r2SCAN+D3(BJ) gives CO2 (Pbcn) a volume of 14.3 Å³ per atom. In the lab, CO2 (Pa-3) shows a volume of 14.82 Å³/atom (150 K, diffraction).
hybrid DFT (HSE06) predicts that Ag2CuAu9 (C2/m) (+1.5% biaxial strain in the (100) plane) has a density of states within about 0.4 eV of the Fermi level of 0.218 states/eV per atom, an energy relative to the unstrained cell of 4.257 meV/atom and a mean in-plane stress, positive in tension of 2.458 GPa.